Compound & Space group & System & Functional & Remark & Result & experimental value \\
\hline
K3Se2TaTe2 & Pnma & - & r2SCAN meta-GGA & - & volume 37 Å³ per atom & - \\
lanthanum gallium oxide (La3GaO6) & Cmc21 & - & r2SCAN meta-GGA & - & density 6.12 g/cm³; energy above competing phases -6 meV/atom; cohesive energy 6.51 eV/atom & - \\
bismuth tantalum oxide (BiTaO4) & Pnna & start: r²SCAN & GW (G0W0 from r²SCAN) & - & calculated band gap 4.6 eV & BiTaO4 (P-1): band gap 3.06 eV (powder, UV-vis diffuse reflectance) \\
orthorhombic O3PbZr & - & F interstitial defect (F_i) & r²SCAN, against HSE06's band edges & - & defect's donor level, below the conduction-band bottom 2.76 eV; defect's acceptor level, above the valence-band top 1.10 eV; defect's deepest level, from the nearer band edge 1.10 eV & - \\
Y2Pt3In5 intermetallic & Cmc21 & (150) surface plane & r2SCAN meta-GGA & - & surface energy 1.2 J/m² & - \\
gallium aluminum antimonide (GaAlSb2) & R3m & Zn substituting for Al (Zn_Al) & the study of a defect (r²SCAN, against HSE06's band edges) & - & defect's formation energy in mid-gap, under the growth that favours it -0.06 eV; defect's formation energy in mid-gap on its cheapest site, under the growth that favours it -0.06 eV & - \\
MoRu4Ga3 intermetallic & I4/mmm & - & r2SCAN meta-GGA & - & density 10.68 g/cm³; energy above competing phases -22 meV/atom; cohesive energy 5.25 eV/atom; states at Fermi level 0.27 per eV per atom & - \\
Cu3SSe3V(10-11) surface & R3m & - & r2SCAN meta-GGA & may be polar & surface energy 0.6 J/m² & - \\